At the PBEsol+D3(BJ) level, BiSb3As4Se4 (space group Cm) shows a calculated band gap of 0.00 eV.

At the r2SCAN meta-GGA level, MoIrCo3Ni3 (space group P-4m2) (remark: doubtful) shows an enthalpy of formation of 0.09 eV per atom.

At the MACE-MPA-0 (machine-learned potential) level, trigonal CeAg2N2 (space group P-3m1, #164) ((0001) in-plane biaxial strain of -1.2%) shows an energy relative to the unstrained structure of 2.691 meV per atom and a mean in-plane stress σ∥ (positive = tensile) of -2.340 GPa.

At the HISS level, orthorhombic Ni4Pt3Co (space group Imm2, #44) ((100) in-plane biaxial strain of +2%) shows a calculated band gap of 0.00 eV.

According to r2SCAN meta-GGA, monoclinic Au6PdTi (space group C2/m, #12) (uniaxial strain ∥ [100]: -2%) has a calculated band gap of 0.00 eV.

At the HSE06 hybrid DFT level, trigonal BiCs3As6Se12 (space group P-3, #147) shows a calculated band gap of 2.25 eV.

According to HSE06 hybrid DFT, n = 2 Ruddlesden–Popper Ti2Sr3O7 ((100) in-plane biaxial strain of -0.75%) has a lattice parameter c of 20.17 Å, a density of 5.122 g/cc, an average distance from each atom to its closest neighbor of 2.095 Å, a minimum first-shell distance around Sr of 2.462 Å, a longest Sr bond length in the first coordination shell of 2.757 Å and a strain perpendicular to the (100) plane of 0.465 %. Measurements on unstrained Ti2Sr3O7 (Ruddlesden-Popper, I4/mmm) find a = 3.9, c = 20.4 Å.

According to DFT (PBEsol), BaSrMgS2I2 (space group Cmcm) has an average electron effective mass of 0.43 m0.

At the r2SCAN meta-GGA level, hexagonal chromium disilicide shows a calculated direct band gap of 0.787 eV. Experiment gives it a smallest direct gap of 0.67 eV (optical absorption).

At the HSE06 hybrid DFT level, orthorhombic CuSrSe2 (space group Cmcm, #63) ((001) plane strained biaxially by +2.4%, remaining dimensions unchanged) shows a calculated band gap of 0.00 eV.

At the DFT (PBEsol) level, Zr4Ag3Au5 (space group I4mm) shows an enthalpy of formation of -0.32 eV per atom.

According to DFT-LDA, rhombohedral In4HgAs4Te (space group R3m, #160) has a calculated band gap of 0.00 eV.

According to optPBE-vdW, monoclinic Pt4CoFe3 (space group C2/m, #12) has a net magnetic moment μ of 1.47 μ_B/atom.

At the DFT (PBEsol) level, tetragonal Ga2YAg3Se6 (space group I-4, #82) shows an enthalpy of formation of -0.60 eV per atom.

According to DFT (PBEsol), trigonal RuSrTeO6 (space group P-31c, #163) has an enthalpy of formation of -1.64 eV per atom.

According to rMS-RPBEl, Al3Te4 (space group C2/m) (remark: doubtful: it includes the strain energy of another functional's geometry) has an enthalpy of formation of -0.34 eV per atom.

At the SevenNet-l3i5 (machine-learned potential) level, orthorhombic Ag5Ni (space group Cmmm, #65) (remark: without LO-TO splitting) shows a highest Γ-point phonon frequency of 187 cm⁻¹.

At the PBEsol+DMFT level, FeIr3Ga2 (space group P4/mmm) (+2% biaxial strain in the (110) plane, other dimensions held) shows a max. long-lived d moment (PM state) of 2.915 Bohr magnetons and a largest instantaneous d-shell magnetic moment of 3.055 Bohr magnetons.

According to DFT (PBEsol), monoclinic Cu2SiS3 (5 GPa) has a calculated direct band gap of 1.466 eV. As measured, Cu2SiS3 (Cc) at ambient pressure has a band gap of 2.56 eV (powder).

At the DFT-LDA level, MnFePd2Ni4 (space group P4/mmm) (+1% biaxial strain in the (001) plane) shows a density of states within about 0.2 eV of the Fermi energy of 0.761 states/eV per atom, a spin polarization near EF of -35.40 % and a maximum site-projected spin moment of 3.326 Bohr magnetons.

According to r2SCAN meta-GGA, orthorhombic CuAlBaS3 (space group Cmcm, #63) has a length of lattice vector a of 3.765 Å, a unit-cell edge length b of 13.24 Å, a lattice parameter c of 9.681 Å, a density of 4.460 g/cc and an average distance from each atom to its closest neighbor of 2.454 Å.

According to r2SCAN meta-GGA, Ta2MoO8 (space group Cmm2) (+0.8% biaxial strain in the (100) plane) has a harmonic mean of the directional hole effective masses of 2.434 m0, an energy relative to the unstrained structure of 1.910 meV per atom and a mean in-plane stress σ∥ (positive = tensile) of 2.983 GPa.

At the vdW-DF2 level, tetragonal GeCO4 (space group I-4, #82) shows a K0 of 61 GPa.

According to DFT (PBEsol), rhombohedral Sn4AuPt2 (space group R-3m, #166) has an enthalpy of formation of -0.45 eV per atom.